Formula	Symmetry	System	Theory	Remark	Result	lab value
C	Fd-3m	ε_[111] = +2.4%, uniaxial	r²SCAN+D4	-	computed minimum vertical band gap 5.293 eV	unstrained C (diamond, Fd-3m): smallest direct gap 7.3 eV (298 K)
orthorhombic LaYO3	-	biaxially strained by -1.2% in the (001) plane	DD-r²SCANH	-	computed minimum vertical band gap 7.300 eV	-
rock-salt SnTe	-	-2.25% [001] uniaxial strain, lateral dimensions fixed	HISS	-	computed minimum vertical band gap 0.232 eV	unstrained SnTe (rock-salt, Fm-3m): band gap 0.3 eV (0 K, direct)
Ti4Pt4In2BiSb	I-4	+1.5% uniaxial strain along [110]	DD-r²SCANH+SOC	-	computed minimum vertical band gap 1.019 eV	-
Cd3Hg2Se5	R3m	-	GW (G0W0@r²SCAN)	-	computed minimum vertical band gap 0.529 eV	-
NaLi2AsBr6	R-3	-	HSE	-	computed minimum vertical band gap 4.017 eV	-
KNaHgTe2	I-4m2	-	GW (G0W0@r²SCAN)	-	computed minimum vertical band gap 1.070 eV	-
Mg2CdZnTe4	P-42m	-	HSE	-	computed minimum vertical band gap 2.396 eV	-
LaAuO	P4/nmm	-	r²SCAN	-	computed minimum vertical band gap 0.982 eV	-
Ga2AlN3	I-4m2	ε_[110] = +0.8%, uniaxial	GGA-PBEsol	-	computed minimum vertical band gap 2.376 eV	Ga2AlN3 (alloy, P63mc): band gap 4.09 eV (film, photoluminescence peak)
WMo2S2Se4	Cm	+2.4% uniaxial strain along [010], other dimensions held	mBJ	-	computed minimum vertical band gap 1.369 eV	-
Sn3GeSi6	R3m	-	HSE	-	computed minimum vertical band gap 0.434 eV	-
CuLuS2	R-3m	-	vdW-DF2	-	computed minimum vertical band gap 1.944 eV	-
Li3SiF7	Cm	-	QSGW	-	computed minimum vertical band gap 14.15 eV	-
HgSiAsH	P3m1	-	HSE	-	computed minimum vertical band gap 2.406 eV	-
SrTe3	P4/mbm	-	evGW0@r²SCAN	doubtful: the cell's symmetry or starting geometry may have kept it from a lower structure	computed minimum vertical band gap 1.648 eV	-
CuAl2SbSe2	I-4m2	on the lattice of CuAl2AsSe2	mBJ	-	computed minimum vertical band gap 0.978 eV	-
MgCd2Zn4O7	Cm	+1% biaxial strain in the (001) plane	PBE0	-	computed minimum vertical band gap 3.165 eV; E_strained − E_unstrained 1.540 meV/atom; avg. in-plane stress (+ = tension) 2.273 GPa	-
La2LuScO6	P-6m2	-	r²SCAN+D3(BJ)-ATM	-	computed minimum vertical band gap 2.082 eV	-
SnS	P3m1	+1.5% biaxial strain in the (0001) plane, other dimensions held	DFT-LDA	-	computed minimum vertical band gap 1.139 eV	unstrained SnS (orthorhombic alpha, Pnma): smallest direct gap 1.5 eV
KSrI3	Cmcm	at 8 GPa	HSE	-	computed minimum vertical band gap 4.292 eV	-
BeAu2SiTe4	I-4	-	r²SCAN	-	computed minimum vertical band gap 0.565 eV	-
Ag2ZnSnS4	I-42m	-	TM	-	computed minimum vertical band gap 0.470 eV	-
LaCu2BiO2Se2	P4mm	-	HSE	-	computed minimum vertical band gap 1.066 eV	-